First-principles data

1. KZnF3 fluoroperovskite: GGA-PBE lattice parameter a 4.128 Å, density ρ 3.813 g/cm³, ⟨dNN⟩ 2.235 Å, shortest bond length from F to its first coordination sphere 2.064 Å, first-shell F bond distance (max.) 2.064 Å; vs observed: a = 4.056 Å, density 4.024 g/cm³ (cubic perovskite, 295 K, X-ray density)